- Ti3VMo4Pd4 [I4mm]: DFT-r2SCAN volume 15 Å³ per atom
- SrGa2 [P6/mmm], uniaxially strained by +4.5% along [1-100]: LAK volume 27 Å³ per atom
- Cu [Fm-3m]: AM05 volume 11 Å³ per atom [lab value: volume = 11.81 Å³/atom (diffraction)]
- C4Br2F6Te [C2/c], under 3 GPa: r2SCAN+D3(BJ) volume 15 Å³ per atom
- Hf2PdNi3Al2 [P3m1]: DFT-PBEsol volume 15 Å³ per atom
- RuCu4Ag4 [I4/mmm]: DFT-HSE06 volume 15 Å³ per atom
- LaYO3 [R-3], +1.5% biaxial strain in the (11-20) plane: DFT-r2SCAN volume 16 Å³ per atom
- Mn5SeTe4 [I-4m2], ferromagnetic (100) sheets with alternating magnetization: DFT-PBEsol volume 28 Å³ per atom
- Mn3Ir [P63/mmc]: SevenNet-0 (machine-learned potential) volume 12 Å³ per atom
- GeZrF6 [Cmme]: SevenNet-0+D3(BJ) (machine-learned potential) volume 14 Å³ per atom
- AlB4N5 [I-4], uniaxially strained by -1.5% along [001]: PET-MAD-S 1.6 (machine-learned potential) volume 7 Å³ per atom
- Hg7Se5Te2 [R3m]: DFT-r2SCAN volume 31 Å³ per atom
- VFe8 [I4/mmm], -1.5% biaxial strain parallel to (001): DFT-PBEsol (remark: doubtful) volume 11 Å³ per atom
- Nb3Cu [P4/nmm]: PET-OMat-S (machine-learned potential) volume 17 Å³ per atom
- PtAgSn6 [R-3]: DFT-HSE06 volume 25 Å³ per atom
- BaPd2Ga [R-3m], -1.5% biaxial strain parallel to (0001): DFT-r2SCAN volume 23 Å³ per atom
- TaNb2Mo8 [C2/m], -1% biaxial strain parallel to (001): DFT-PBEsol volume 16 Å³ per atom
- RbKNaAs [P63mc]: DFT-r2SCAN volume 34 Å³ per atom
- CaNiPt3S5O3 [Cm]: DFT-PBEsol (remark: not the ground state; doubtful) volume 18 Å³ per atom
- In2Al5GaTe4S4 [Cm], +2.4% biaxial strain parallel to (100): PET-OMAD-S+D3(BJ) (machine-learned potential) volume 25 Å³ per atom
- C4O6 [P21/c]: rVV10 volume 11 Å³ per atom
- theta-TaN [P-6m2], -1.2% biaxial strain in the (10-10) plane: DFT (LDA) volume 10 Å³ per atom [lab value: unstrained TaN (P-6m2): volume = 10.78 Å³/atom (diffraction)]
- HfO2 [Pbcn]: SevenNet-0 (machine-learned potential) volume 12 Å³ per atom [lab value: HfO2 (P21/c): volume = 11.53 Å³/atom (diffraction)]
- MoO3-II, -1% biaxial strain parallel to (001): DFT (LDA) volume 12 Å³ per atom [lab value: unstrained MoO3 (Pnma): volume = 12.68 Å³/atom (293 K, diffraction)]